Computed values

PBE gives trigonal ZrSnSSe3 (space group P3m1) (+1% equibiaxial strain in (0001)) a calculated min. direct gap of 0.948 eV.
In the lab, GaP (wurtzite, P63mc) shows a band gap of 2.13 eV (nanostructure, 4 K). r2SCAN gives wurtzite GaP (space group P63mc) (+4.5% equibiaxial strain in (11-20)) a calculated min. direct gap of 1.404 eV.